DFT results

Within r2SCAN+D3(BJ)-ATM, α-NO$_{2}$ is found to have a theoretical band-gap energy of 3.17 eV.
Br$_{2}$ICl in #12 was studied in TASK, where its orientationally averaged effective hole mass (harmonic average) equals 1.487 m0.
Within hybrid DFT (HSE06), NiCu$_{5}$ in #10 is found to have a formation energy of 0.04 eV atom⁻¹.
chalcopyrite AgAlSe$_{2}$ was studied in DFT (PBEsol), where its G$_{H}$ equals 18.28 GPa, its Young's modulus E in the Hill approximation equals 49.93 GPa, its C$_{11}$ equals 80.58 GPa, its C$_{12}$ equals 54.77 GPa, its C$_{13}$ equals 54.08 GPa and its C$_{33}$ equals 72.97 GPa.
MnP-type WP in #62 (+4.5% biaxial (001) strain at constant perpendicular cell length) was studied in PET-OMAD-S (machine-learned potential), where its lowest optical phonon frequency at Γ (imaginary shown as negative) equals 106.5 cm-1.
Ta2CoAl3 in R-3m was studied in BEEF-vdW, where its formation energy equals -0.41 eV atom⁻¹.
Within MACE-MPA-0 (machine-learned potential), NaCuC$_{2}$ in #123 is found to have an incompressibility of 42 GPa.
Within SCAN, Ba$_{2}$CoSbO$_{6}$ in #225 (remark: not the ground state) is found to have a spin polarization ratio near the Fermi energy of -99.95 % and a largest atomic spin magnetic moment of 2.994 μ_B.
HfIr$_{2}$B$_{2}$ in #139 was studied in DFT (PBEsol), where its cell volume per atom equals 12.2 A^3/atom.
CsRbHfBr$_{6}$ in #82 was studied in DFT (r2SCAN) (remark: doubtful), where its cell volume per atom equals 35.6 A^3/atom.
Within TPSS, MgCd2ZnS2O2 in Pm (remark: doubtful: it includes the strain energy of another functional's geometry) is found to have an enthalpy of mixing ΔH$_{mix}$ from the Pm end members MgCd$_{2}$ZnO$_{4}$ and MgCd$_{2}$ZnS$_{4}$ of -2.386 meV/atom.
Mg$_{2}$Cd$_{5}$Se$_{7}$ in #160 was studied in hybrid DFT (HSE06), where its crystallographic density D$_{x}$ equals 4.887 g cm⁻³, its average nearest-neighbor distance equals 2.624 angstrom, its a-axis length equals 4.309 angstrom, its c-axis length equals 73.76 angstrom and its Se-site bond length averaged over the 4 nearest neighbours equals 2.638 angstrom.
Within hybrid DFT (HSE06), TiV$_{2}$C$_{2}$ in #71 is found to have an incompressibility of 225 GPa.
Within DFT (r2SCAN), Rb$_{2}$PdO$_{2}$ in #36 (constrained to the K$_{2}$PdO$_{2}$ lattice) is found to have a lowest optical phonon frequency at Γ (imaginary shown as negative) of 19.41 cm-1.
Within hybrid DFT (HSE06), Sn$_{2}$ZrS$_{2}$Se$_{4}$ in #164 is found to have a theoretical direct band gap of 1.586 eV.
RaAs$_{2}$O$_{6}$ in #162 was studied in PET-MAD-S 1.6 (machine-learned potential), where its incompressibility equals 106 GPa.
AgAlTe$_{2}$ in #31 ((100)-plane biaxial strain: -1.6%) was studied in DFT (PBEsol), where its cell volume per atom equals 29.7 A^3/atom. Experiment gives unstrained AgAlTe2 (I-42d) a volume of 29.31 Å³/atom (diffraction).
Hf2Au3Cu in P4mm was studied in OFR2, where its formation energy equals -0.49 eV atom⁻¹.
Within PBEsol+DMFT, LiNbPtZn in #216 is found to have a largest local d moment surviving at long times in the paramagnet of 0.000 μ_B and a largest unscreened (instantaneous) d-shell local moment of 1.782 μ_B.
CuNiCrS$_{4}$ in #23 was studied in vdW-DF-cx, where its cell volume per atom equals 18.1 A^3/atom.
Within DFT (r2SCAN), Ta3Mo5 in Fmmm (on the lattice of W3Mo5) is found to have a near-Fermi-level density of states (DOS, window half-width ≈ 0.2 eV) of 0.462 states/eV per atom.
Within MACE-MPA-0 (machine-learned potential), Na$_{2}$SrSnBr$_{6}$ in #146 is found to have a formation energy of -1.65 eV atom⁻¹.
Within BEEF-vdW, RuIr$_{3}$ in #187 is found to have a near-Fermi-level density of states (DOS, window half-width ≈ 0.2 eV) of 1.178 states/eV per atom and a mean Fermi velocity ⟨v$_{F}$⟩ of 4.644 10⁵ m/s.
BaPb2F6 in Immm was studied in DFT (r2SCAN), where its formation energy equals -3.10 eV atom⁻¹.
Within DFT (r2SCAN), ordered Ba$_{0.5}$Ca$_{0.5}$WO$_{4}$ in #119 is found to have a theoretical band-gap energy of 4.95 eV.
LaPt2Al in R-3m was studied in DFT (PBEsol), where its formation energy equals -1.07 eV atom⁻¹.
WSSe in #160 was studied in r2SCAN+D3(BJ), where its cell volume per atom equals 19.2 A^3/atom.
Within DFT (PBEsol), ordered Ta$_{0.75}$Nb$_{0.25}$Pt in #42 is found to have a longitudinal acoustic velocity (polycrystalline average) of 4.825 km s⁻¹, a transverse sound velocity v$_{t}$ of the polycrystalline aggregate of 2.578 km s⁻¹ and an elastic-constant Debye temperature T$_{D}$ of 340.7 K.
La₂ZrTaGe₂ in Immm was studied in BEEF-vdW, where its cell volume per atom equals 24.6 A^3/atom.
hexagonal barium nickelate in P6₃mc, hexagonal (+3% axial strain along [112̄0] at fixed cross-section) was studied in DFT (r2SCAN) (remark: doubtful), where its ΔE vs. the undeformed cell equals 5.832 meV/atom and its applied uniaxial stress (σ > 0 for tension) equals 4.510 GPa.
Within r2SCAN-L, HfAu$_{2}$Ga in #123 is found to have a cell volume per atom of 18.4 A^3/atom.
Cs$_{2}$NaZnF$_{6}$ in #225 (at 16 GPa) was studied in HSEsol (remark: doubtful: the average over energy may be far from the value at the Fermi level itself, and can even change the other way), where its near-Fermi-level density of states (DOS, window half-width ≈ 0.2 eV) equals 0.882 states/eV per atom.